| crystal | space group | system | theory | remark | result | experiment |
|---|---|---|---|---|---|---|
| molybdenum(III) oxide (Mo2O3) | R-3c | temperature: 300 | r2SCAN+U | without scattering by spins | lattice thermal conductivity along the most conductive direction at 300 K (BTE, r2SCAN+U) 41.00 W/mK; r2SCAN+U BTE mean phonon thermal conductivity at 300 K neglecting phonon-isotope scattering 31.34 W/mK; a-axis lattice thermal conductivity κ_lat at 300 K (r2SCAN+U, phonon BTE) 24.39 W/mK; lattice contribution to the thermal conductivity along b at 300 K (Peierls–Boltzmann equation, r2SCAN with a Hubbard U correction) 24.39 W/mK; c-axis lattice thermal conductivity at 300 K from the Boltzmann transport equation with r2SCAN+U 41.00 W/mK | - |
| PdAg | P63/mmc | - | r2SCAN, at 300 K with vibrations | - | equilibrium volume at 300 K (r2SCAN + phonons) 16.20 Å^3/atom | - |
| MgCd2ZnSb4 | P21 | temperature: 600, bands: hse06, carriers: electrons, doping: 19 | phonons at Γ and the response to a field (r2SCAN) | - | relative permittivity ε_r (static, AMSET input) 26.1; ħω_po 14 meV | - |
| ScMo6As2Se6 | R-3 | - | DFT (r2SCAN) | - | mass density 6.90 g cm⁻³; signed distance to the hull of all other phases (positive above) 170 meV per atom; Fermi-level density of states 0.44 per eV per atom | - |
| ScTi2Ru3 (11-20) surface | P-3m1 | - | DFT (r2SCAN) | - | surface energy γ 2.6 J/m^2 | - |
| gallium arsenide (GaAs) | - | - | hybrid DFT (HSE06) | - | enthalpy of formation -0.5 eV/atom | formation enthalpy -71 kJ/mol (298 K) |
| KCo2As2 | I4/mmm | - | DFT (r2SCAN) | - | mass density 5.33 g cm⁻³; signed distance to the hull of all other phases (positive above) -53 meV per atom; cohesive energy E_c 3.58 eV/atom; Fermi-level density of states 0.36 per eV per atom | - |
| Cu5(AsO4)3 | C2/c | - | r2SCAN+U | - | rigidity modulus 37 GPa; Young's modulus (Y) 98 GPa | - |
| Ca2PbS3 | P-3m1 | - | r2SCAN+rVV10, averaged at 300 K | - | average hole effective mass 0.72 m_0 | - |
| LiAgSc2S4 | Imma | - | r2SCAN+rVV10 | - | enthalpy of formation -1.7 eV/atom | - |
| ErCoSb | F-43m | - | DFT-PBEsol | 4f moments left out | net spin moment 0.2 μ_B/atom | - |
| Al3ReO8 | Cmmm | - | DFT (r2SCAN) | - | mass density 5.77 g cm⁻³; signed distance to the hull of all other phases (positive above) 76 meV per atom; cohesive energy E_c 6.05 eV/atom | - |
| Sm2Gd2Cu2TiO10 | P21 | - | r2SCAN+U | 4f levels left out | computed direct band gap 1.81 eV | - |
| alpha-Al2O3 | R-3c | - | r2SCAN, at 300 K with vibrations | - | equilibrium volume at 300 K (r2SCAN + phonons) 8.60 Å^3/atom | volume 8.47 Å³/atom (diffraction) |
| hexagonal NiSe | P63/mmc | - | DFT (r2SCAN) | - | largest local moment 1.15 μ_B; saturation magnetic polarisation J_s 0.00 T; energy advantage of parallel spin alignment over the best alternative arrangement -198 meV per magnetic atom | - |
| SnGe3O8 | Cmmm | temperature: 300 | Boltzmann equation in r2SCAN | - | lattice thermal conductivity (κ_xx + κ_yy + κ_zz)/3 at 300 K (r2SCAN, BTE) 28.13 W/mK; lattice thermal conductivity along the least conductive direction at 300 K (r2SCAN) 23.4 W/mK; ratio of largest to smallest principal lattice thermal conductivity at 300 K from the phonon Boltzmann equation at the r²SCAN level 1.50; mean ratio of phonon line width to phonon frequency at 300 K (DFT-BTE, r2SCAN) 0.97 %; coherence fraction κ_C/(κ_P + κ_C) at 300 K from r2SCAN BTE calculations 1.52 % | - |
| SrHg3Ti4O12 | R-3 | - | DFT (r2SCAN) | - | signed distance to the hull of all other phases (positive above) 34 meV per atom | - |
| AuIn5Te8 | P-42m | temperature: 600, bands: hse06, carriers: holes, doping: 19 | strained cells' levels (r2SCAN, without spin-orbit coupling) | - | valence-band deformation potential 1.8 eV | - |
| Sr3AgHBrF3 | Pmmn | - | TASK | - | computed E_g^dir − E_g (TASK) 0.00 eV | - |
| Hg2ZnTe3 | Imm2 | gap: G0W0, wavelength: 248, period: 100, width: 30, height: 150 | r2SCAN with the gap of G₀W₀@r2SCAN, with independent particles | - | film refractive index at 248 nm 2.54; film extinction coefficient at 248 nm 1.78 | - |
| BeSiPON3 | P21/m | - | DFT (r2SCAN) | - | net spin moment 0.0 μ_B/atom | - |
| Be2Al2O5 | Cm | - | DFT (r2SCAN) | - | rigidity modulus 75 GPa; Young's modulus (Y) 188 GPa | - |
| Mg4ReRu3B16 | Pm | - | r2SCAN+rVV10 | - | computed band-gap energy 0.0 eV | - |
| La3Ag3Sc4Ge6O24 | I4122 | - | DFT (r2SCAN) | - | enthalpy of formation -2.6 eV/atom | - |
| Mn2FeO3 | C2/m | - | r2SCAN+U | - | B_0 160 GPa | - |
| palladium triphosphide (PdP3) | Im-3 | - | DFT (r2SCAN) | - | rigidity modulus 59 GPa; Young's modulus (Y) 152 GPa | - |
| potassium tantalate (KTaO3) | Fd-3m | - | DFT (r2SCAN) | - | high-frequency relative permittivity 4.04; min. optical phonon freq. (Γ point) 55 cm^-1; maximum zone-center phonon frequency with LO-TO splitting 881 cm^-1; average polar-mode frequency ⟨ω⟩ 107 cm^-1 | KTaO3 (Pm-3m): electronic permittivity 4.592 |
| SrOs3PtSb12 | R-3 | temperature: 300 | Boltzmann equation in r2SCAN | - | lattice thermal conductivity (κ_xx + κ_yy + κ_zz)/3 at 300 K (r2SCAN, BTE) 5.23 W/mK; lattice thermal conductivity along the least conductive direction at 300 K (BTE, r2SCAN) 4.99 W/mK; ratio of largest to smallest principal lattice thermal conductivity at 300 K from the phonon Boltzmann equation at the r²SCAN level 1.14; r2SCAN average phonon linewidth-to-frequency ratio at 300 K 0.6 %; coherence fraction κ_C/(κ_P + κ_C) at 300 K from r2SCAN BTE calculations 2.91 % | - |
| VWSe2S2 | P-6m2 | - | r2SCAN+rVV10 | - | rigidity modulus 33 GPa; Young's modulus (Y) 81 GPa | - |
| CuTaCOF6 | P213 | - | r2SCAN+U+rVV10 | - | enthalpy of formation -2.5 eV/atom | - |
| MnIr2Se4 | P2/m | - | DFT (r2SCAN) | - | rigidity modulus 45 GPa; Young's modulus (Y) 119 GPa | - |
| BaCa2 | P-3m1 | - | DFT (r2SCAN) | - | enthalpy of formation 0.0 eV/atom | - |